DFT results

Cu7Al2O10 [C2/m] was studied in r²SCANh, where its magnetic moment equals 0.05 μB per atom.

A (001)-oriented surface of copper chromite [I4_1/amd] was studied in r²SCAN+U, where its surface energy equals 1.32 J/m².

Within r2SCAN meta-GGA, Er4Rh3Pt9 [Pm-3m] is found to have a shear modulus of 84 GPa and a Young's modulus of 218 GPa.

Within r²SCAN+rVV10, Ta2FeIrGeSb [Pmn21] is found to have a shear modulus of 93 GPa and a Young's modulus of 242 GPa.

Within r2SCAN meta-GGA, the (0001) surface of Li2PtAl2 [R-3m] is found to have a work function of 2.62 eV.

Within HSE06 hybrid DFT, α-quartz GeO2 [P3121] is found to have a volume of 14.1 Å³ per atom. Experiment gives GeO2 (P3121) a volume of 13.54 Å³/atom (298 K, diffraction).

CsAg2VSe3S [P1] was studied in r2SCAN meta-GGA, where its volume equals 32.5 Å³ per atom.

Pb3Ru3O10 [I-4m2] was studied in r2SCAN meta-GGA, where its magnetic moment equals 0.00 μB per atom.